Task: estimate the HSE06+D3 result for Hf2TiS4Se2 in Cm (+1% biaxial strain in the (001) plane).
Answer: calculated E_g 1.12 eV

Task: estimate the rev-vdW-DF2 result for In2Sn2O5 in #164.
Answer: calculated E_g 0.00 eV

Task: estimate the r2SCAN meta-GGA result for brownmillerite Sr2Fe2O5 in #57 (+1.6% uniaxial strain along [010], other dimensions held).
Answer: calculated E_g 0.00 eV
Measurements on Sr2Fe2O5 (Ima2) find a band gap of 2.0 eV (film, optical transmission edge).

Task: estimate the vdW-DF2 result for Ta2Pd2GeSi in #26.
Answer: calculated E_g 0.00 eV

Task: estimate the HSE06 hybrid DFT result for rocksalt PuAs.
Answer: calculated E_g 0.00 eV

Task: estimate the HSE06 hybrid DFT result for Al7PAs2Sb4 in #160.
Answer: calculated E_g 1.02 eV

Q: What does B3LYP give for Pb5SnS3Te3 in #156 (-2.4% uniaxial strain along [0001])?
A: The calculated E_g is 1.09 eV.

Q: What does r2SCAN meta-GGA give for V2Pt2S6TeSe in #1 (spins alternating (001) planes)?
A: The calculated E_g is 0.00 eV.

Q: What does rev-vdW-DF2 give for Cr2Ga2SeS5 in #8 (no spin)?
A: The calculated E_g is 0.00 eV.

Q: What does r2SCAN+rVV10 give for Pd6SbTe2 in I4mm?
A: The calculated E_g is 0.00 eV.

Task: estimate the r2SCAN meta-GGA result for GdCuAl4Ge2 in #166 (on the lattice of GdAuAl4Ge2).
Answer: calculated E_g 0.00 eV

Task: estimate the HSE06 hybrid DFT result for MgY2 in #139 (+2.25% biaxial strain in the (100) plane, other dimensions held).
Answer: calculated E_g 0.00 eV

Q: What does HSE06 hybrid DFT give for Ca2MoSeO8 in I-4 (+5.4% shear strain between [110] and [001])?
A: The calculated E_g is 5.52 eV.

Q: What does HSE06 hybrid DFT give for CsNa2SbSe4 in #121?
A: The calculated E_g is 2.73 eV.

Task: estimate the HSE06 hybrid DFT result for HgZnSeTe in #156.
Answer: calculated E_g 0.20 eV

Q: What does TASK give for CdZnGeSe4 in I-4 (-1.5% biaxial strain in the (001) plane)?
A: The calculated E_g is 2.06 eV.

Q: What does DSH give for ordered GaSe0.5S0.5 in #8 (-1% uniaxial strain along [100]) (remark: doubtful: the step to a band edge, which was taken from another method's bands, may not hold here)?
A: The calculated E_g is 2.22 eV.

Task: estimate the B1WC result for ZrSiSe4 in #141.
Answer: calculated E_g 1.67 eV

Task: estimate the HSE06 hybrid DFT result for BaMoSe4 in I41/a.
Answer: calculated E_g 1.23 eV

Task: estimate the HSE06 hybrid DFT result for GeSi5C5Sn in #25.
Answer: calculated E_g 0.00 eV

Q: What does HSE06 hybrid DFT give for Ba8Sn3GeP8 in #1 (-2.4% biaxial strain in the (001) plane, other dimensions held)?
A: The calculated E_g is 0.78 eV.

Q: What does QSGW give for LaAgOSe in #129?
A: The calculated E_g is 2.74 eV.

Task: estimate the HSE06+D3(BJ) result for AuAgBr5 in #12 (+1.6% biaxial strain in the (100) plane, other dimensions held).
Answer: calculated E_g 0.00 eV

Task: estimate the HSE12s+SOC result for Y2Pt2In in P4/mbm (+1.5% biaxial strain in the (001) plane).
Answer: calculated E_g 0.00 eV

Q: What does v2-sregTM give for perovskite YScO3?
A: The calculated E_g is 4.68 eV.
Experimentally, YScO3 (phase not stated) has a band gap of 5.8 eV (film, co-sputtered on Ge).

Q: What does r2SCAN meta-GGA give for Ca3LaSe4 in Cmmm (-0.75% uniaxial strain along [010])?
A: The calculated E_g is 0.00 eV.

Task: estimate the HSE06 hybrid DFT result for RbTlCu2F6 in #97 (at 4 GPa).
Answer: calculated E_g 0.00 eV

Q: What does HSE06+D3(BJ) give for C6H14P4O4Te2 in #2 (+1.2% biaxial strain in the (001) plane)?
A: The calculated E_g is 1.17 eV.

Q: What does HSE06 hybrid DFT give for Cr3Si-type Nb3Si (+0.8% uniaxial strain along [001])?
A: The calculated E_g is 0.00 eV.
When unstrained Nb3Si (Pm-3n) is measured, the band gap is 0 eV (a metal, no gap).

Task: estimate the M08-SO result for Rb2NiBrCl2I in #38 (on the lattice of Rb2PdBrCl2I).
Answer: calculated E_g 5.58 eV

Q: What does HSEsol give for MgCd3Se4 in P21/m?
A: The calculated E_g is 0.59 eV.

Task: estimate the DFT (PBEsol) result for Hf4CoNi3Si4 in #25 (on the lattice of V4CoNi3Si4).
Answer: calculated E_g 0.00 eV